ordered Ge<sub>0.125</sub>Si<sub>0.875</sub> [Pm], substitutional boron impurity at the silicon site (site 1 of 7), 1 of 28 replaced | DFT-LDA (remark: doubtful: it includes the strain energy of another functional's geometry) | substitutional energy: 0.7 eV
alpha-quartz SiO<sub>2</sub> [P3<sub>2</sub>21] | SevenNet-l3i5+D3(BJ) (machine-learned potential) | volume per atom: 13 Å3/atom [experimental value: volume 12.58 Å³/atom (298 K, diffraction)]
Sn3STe2 [P-3m1], (10-10) surface, 3.7 Å film | DFT-LDA (remark: doubtful: it includes the strain energy of another functional's geometry) | surface energy σ: 0.6 J/m²
WZ AlAs | PBE+D3(BJ)-ATM | calculated band gap E<sub>g</sub>: 1.7 eV [experimental value: AlAs (zinc blende, F-43m): band gap 2.1 eV (photoresponse of surface barrier contact)]
LiCu<sub>2</sub>P<sub>2</sub> [I4/mmm], neutral copper-on-phosphorus antisite defect, 25-atom host supercell, chemical potentials taken from the elemental phases | vdW-DF-C09 (remark: doubtful: it includes the strain energy of another functional's geometry) | E<sub>form</sub>: 1.6 eV
AlIn3Ga2Sb6 [P1] | PET-OMAD-S (machine-learned potential) | shear modulus (VRH average): 21.11 GPa | isotropic Young's modulus in the Voigt–Reuss–Hill (VRH) scheme: 54.71 GPa | maximum zone-centre phonon frequency ω<sub>max</sub> of the modelled cell: 289.7 cm^-1 | mixing energy relative to In<sub>2</sub>GaSb<sub>3</sub> and Al<sub>2</sub>GaSb<sub>3</sub> in the Cc structure: 2.628 meV per atom | ν<sub>H</sub>: 0.296 | estimated Vickers hardness (empirical correlation): 3.188 GPa
Sc<sub>5</sub>InN<sub>6</sub> [Cmmm], substitutional titanium impurity at the scandium site (site 1 of 3), 1 of 10 replaced | GGA-PBE | substitutional energy: 0.6 eV
ordered W<sub>0.75</sub>Mo<sub>0.25</sub>Se<sub>1.75</sub>Te<sub>0.25</sub> [Cm], neutral molybdenum-on-selenium antisite defect (site 3 of 7), 24 atoms per supercell | r2SCAN0 | calculated largest eigenvalue gap in the neighborhood of the Fermi level: 1.744 eV | calculated HOMO-LUMO gap: 1.744 eV | total spin magnetic moment of the cell: 2 μB | maximum atom-resolved spin moment: 1.946 μB
HfCo<sub>2</sub> [Fd-3m], substitutional zinc impurity at the cobalt site, 1 of 16 replaced | GGA-PBEsol | electronic density of states near the Fermi level (within about 0.4 eV): 1.230 states/eV per atom | DOS spin polarization near E<sub>F</sub>: -18.49 % | maximum atom-resolved spin moment: 0.507 μB
γ-TiCu(001) slab, d<sub>slab</sub> = 11.7 Å | GGA-PBEsol | E<sub>vac</sub> − E<sub>F</sub>: 4.3 eV
LiP<sub>5</sub>(100) slab [Pna2<sub>1</sub>], d<sub>slab</sub> = 15.8 Å | GGA-PBEsol (remark: doubtful: the cells may differ in a second way, such as a distortion that only some of them made, so their differences needn't come from the stated change) | E<sub>vac</sub> − E<sub>VBM</sub>: 4.6 eV
Bi<sub>2</sub>OS<sub>2</sub> [P4/nmm], 2D sheet, 1 ML | r2SCAN+D3(BJ) | E<sub>vac</sub> − E<sub>VBM</sub>: 5.1 eV
diamond cubic Si(111) slab, 12.6 Å film with H-terminated surfaces | HSE06@PBE | E<sub>vac</sub> − E<sub>VBM</sub>: 5.1 eV
Ru3Ga4 [C2/m], (001) surface, 4.8 Å film | GGA-PBE | E<sub>vac</sub> − E<sub>F</sub>: 4.2 eV
ordered CuCl<sub>0.75</sub>Br<sub>0.25</sub> [P3m1], substitutional selenium impurity at the chlorine site (site 3 of 3), 1 of 12 replaced | GGA-PBEsol | lattice parameter a: 3.775 Å | lattice parameter c: 12.59 Å | mean dopant-site bond length (CN = 4): 2.280 Å | relative change in volume per atom: 0.826 %
HfTa2Nb3N6 [Pm], neutral Nb-on-Ta antisite (site 2 of 2), 24-atom cell | r²SCAN | electronic density of states near the Fermi level (within about 0.4 eV): 0.262 states/eV per atom
In<sub>2</sub>AlP<sub>2</sub>As [P3m1] | r²SCAN | calculated largest eigenvalue gap in the neighborhood of the Fermi level: 1.114 eV | calculated HOMO-LUMO gap: 1.114 eV
AlB2-type VB<sub>2</sub>(11-20) slab, d<sub>slab</sub> = 9.0 Å | GGA-PBE | surface energy σ: 3.1 J/m²
alpha-Ti(10-10) slab [P6<sub>3</sub>/mmc], d<sub>slab</sub> = 7.6 Å | EAM (force field) | surface energy σ: 1.4 J/m² [experimental value: Ti (P63/mmc): mean surface energy 1.7 J/m²]
AgAuPdSn(100) slab [Pmn2<sub>1</sub>], d<sub>slab</sub> = 4.7 Å | PET-OMat-S (machine-learned potential) | surface energy σ: 0.7 J/m²
AgCl, (001) surface slab, ~11 Å thick, outermost Ag replaced by Na | HSE06@PBE | calculated band gap E<sub>g</sub>: 3.2 eV
Ti2InC [P63/mmc], (11-20) surface, 4.7 Å film | GGA-PBEsol | E<sub>vac</sub> − E<sub>F</sub>: 3.8 eV
WCrSi4 [C2/m], (110) surface, 11.6 Å film | GGA-PBEsol (remark: doubtful) | mean NN distance: 2.470 Å | geometric slab thickness excluding atomic radii: 10.49 Å | minimum atomic pair distance r<sub>min</sub>: 2.426 Å
rock-salt NaCl(110) slab [Fm-3m], d<sub>slab</sub> = 8.1 Å | GGA-PBE | electron affinity (EA): 2.0 eV [experimental value: NaCl (Fm-3m): electron affinity 0.5 eV]
BaNCSCl(010) slab [P2<sub>1</sub>/m], d<sub>slab</sub> = 9.3 Å | GGA-PBE | E<sub>vac</sub> − E<sub>VBM</sub>: 5.8 eV
zinc-blende GaSb, neutral gallium-on-antimony antisite defect, 32 atoms per supercell | GGA-PBE | average displacement of first-nearest-neighbor atoms away from the defect site: -0.201 Å | max. displacement of host atoms: 0.201 Å
ordered PbS<sub>0.25</sub>Se<sub>0.25</sub>Te<sub>0.5</sub>(010) slab [C2/m], d<sub>slab</sub> = 4.4 Å | r²SCAN | electron affinity (EA): 3.3 eV
ordered LiCl<sub>0.75</sub>Br<sub>0.25</sub>(010) slab [C2/m], d<sub>slab</sub> = 9.1 Å | DFT-LDA | E<sub>vac</sub> − E<sub>VBM</sub>: 6.6 eV
ordered In<sub>0.5</sub>Ga<sub>0.5</sub>Te [P-6m2], substitutional lead impurity at the gallium site, dopant: Pb, 25% | optB86b-vdW | calculated HOMO-LUMO gap: 0.000 eV
PdNiSi<sub>2</sub> [Pmn2<sub>1</sub>] | r²SCAN | heat of formation: -0.4 eV/atom
rock-salt NaF [Fm-3m] | GGA-PBEsol | calculated band gap E<sub>g</sub>: 6.0 eV [experimental value: band gap 11.5 eV (approximate)]
Al8P3As2Sb3 [Pm] | r²SCAN | heat of formation: -0.5 eV/atom